DD-RSH-CAM run on Be2Mg2STe3 in P-4m2 finished: calculated direct band gap = 3.106 eV
HSEsol+SOC run on ZnSiAsSb in #9 finished: calculated direct band gap = 1.351 eV
PBE0 run on ordered In₀.₇₅Al₀.₂₅N in #215 finished: calculated direct band gap = 2.204 eV
HSE06 run on In₂Ti₂O₇ in #12, under biaxial strain of -2% in the (001) plane finished: calculated direct band gap = 4.974 eV, E_strain = 7.871 meV/atom, average of the two in-plane principal stresses (tension taken as positive) = -4.680 GPa
LDA run on ordered In₀.₇₅Al₀.₂₅P₀.₅Sb₀.₅ in #35, constrained to the In₃AlP₂As₂ lattice finished: calculated direct band gap = 0.522 eV
HSE06 run on MgZn₂O₃ in #119, under biaxial strain of +2% in the (001) plane finished: calculated direct band gap = 3.127 eV [experiment: MgZn2O3 (alloy, P63mc): band gap 3.99 eV (film, optical transmission)]
HSE06 run on LuSc₃O₆ in #148 finished: calculated direct band gap = 5.920 eV
PBEsol run on Li9NS3 in Pm-3m finished: calculated direct band gap = 2.369 eV
GW (G0W0 from PBEsol) run on anatase-type SnO2 in I41/amd finished: calculated direct band gap = 3.876 eV [experiment: SnO2 (rutile, P42/mnm): band gap 3.62 eV (298 K)]
SOGGA11-X run on HfSnGe₂O₈ in #12 finished: calculated direct band gap = 5.905 eV
HSE06 run on ordered CuIn₀.₅Ga₀.₅Te₂ in #121, under biaxial strain of +1% in the (001) plane finished: calculated direct band gap = 0.751 eV, E_strain = 1.198 meV/atom, average of the two in-plane principal stresses (tension taken as positive) = 0.650 GPa [experiment: CuIn0.5Ga0.5Te2 (alloy, I-42d): band gap 1.27 eV (film, optical absorption)]
r²SCAN+D3(BJ) run on Mg₂Al₂S₃Te₂ in #164 finished: calculated direct band gap = 3.249 eV
HSE06 run on Cu₂CdGeSSe₃ in #8, at p = 1 GPa finished: calculated direct band gap = 1.122 eV
PBE0 run on CdZn3O4 in P-4m2, on the lattice of MgZn3O4 finished: calculated direct band gap = 2.586 eV [experiment: CdZn3O4 (alloy, P63mc): band gap 2.46 eV (film, near-band-edge luminescence)]
GW (G0W0 from HSE06) run on wurtzite zinc selenide in #186 finished: calculated direct band gap = 2.969 eV [experiment: band gap 2.8 eV (wurtzite)]
r2SCAN run on SrCd₂O₃ in #71, constrained to the SrZn₂O₃ lattice finished: calculated direct band gap = 1.724 eV